Simulation summary

- CaCl2, sheet, +3% in-plane uniaxial strain perpendicular to the shortest lattice vector: PBEsol electron affinity 2.4 eV
- Mg4GeBr4 [P-43m, cubic]: LDA lowest optical phonon at the zone centre (negative if imaginary) -73.23 cm⁻¹
- ordered KCl0.5Br0.5 [R-3m, rhombohedral]: PBEsol (remark: without LO-TO splitting) highest zone-center phonon 148 cm-1
- Mn2SnS4 [Cmmm, orthorhombic], (001) in-plane biaxial strain of +2.4%: HSE06 magnetic moment 0.0 μB/atom
- Co3ZnN [Pm-3m]: r²SCAN density of states within about 0.2 eV of the Fermi level 0.519 states/eV per atom, spin polarisation near the Fermi level -43.98 %, largest spin moment on one atom 1.263 μB
- NaInW2O8 [P2, monoclinic]: r²SCAN (remark: doubtful) electron effective mass 3.17 m_e
- WSeTe [P63mc]: PBE+D3(BJ) lattice constant a 3.387 Å, lattice constant c 13.24 Å, density 9.858 g/cm³, mean distance to the nearest neighbour 2.603 Å, shortest distance from W to its first shell of neighbours 2.545 Å, longest distance from W to its first shell of neighbours 2.717 Å
- SiC [P3m1, trigonal], (0001) in-plane biaxial strain of +0.75%: PBEsol volume 10 Å³/atom [lab value: unstrained SiC (R3m): volume = 10.34 Å³/atom (diffraction)]
- SnO2 [P42/nmc, tetragonal]: HSEsol computed band gap 2.3 eV [lab value: SnO2 (phase not stated): band gap = 3.6 eV (bulk, approximate)]
- ScTiSO6 [P312, trigonal]: MACE-MPA-0 (machine-learned potential) formation energy -2.3 eV/atom
- GeInSbS4 [I-4m2, tetragonal]: LDA formation energy -0.4 eV/atom
- MnGa2PbO6 [R-3, rhombohedral], under 3 GPa: HSE06 magnetic moment 0.3 μB/atom
- rutile TiO2 [P42/mnm, tetragonal]: GFN1-xTB (tight binding) volume 9 Å³/atom [lab value: volume = 10.41 Å³/atom (diffraction)]
- CoNi3Si8 [P4/mmm, tetragonal]: TPSS (remark: doubtful: it includes the strain energy of another functional's geometry) formation energy -0.4 eV/atom
- Hf2ZrVTe8 [P-3m1]: LDA (remark: doubtful: it includes the strain energy of another functional's geometry) formation energy -0.7 eV/atom
- Mg4VN4 [P-43m], spins alternating (110) planes: PBEsol density 3.113 g/cm³, mean distance to the nearest neighbour 2.043 Å
- Heusler LiPd2Ge [Fm-3m, cubic]: r²SCAN density of states within about 0.2 eV of the Fermi level 0.420 states/eV per atom, mean Fermi velocity 7.695 10⁵ m/s
- alpha-W2C [P-3m1]: RPBE computed band gap 0.0 eV [lab value: W2C (hexagonal): band gap = 0 eV (a metal, no gap)]
- AlBNSb [P3m1, trigonal], constrained to the AlBNAs lattice: optB88-vdW density of states within about 0.2 eV of the Fermi level 0.294 states/eV per atom
- B2AlP2Sb [P3m1, trigonal]: PBE bulk modulus 99 GPa
- tetragonal Mo5Si3 [I4/mcm]: optB88-vdW density of states within about 0.4 eV of the Fermi level 0.893 states/eV per atom
- ordered Zr0.2Ti0.8N [Immm, orthorhombic], (001) in-plane biaxial strain of -1%: PBE volume 10 Å³/atom
- ordered Sn0.25Si0.75 [Cmcm, orthorhombic], constrained to the GeSi3 lattice: PET-OMat-S (machine-learned potential) bulk modulus 114 GPa
- In4PbTe3 [I4/mcm, tetragonal]: PBEsol volume 29 Å³/atom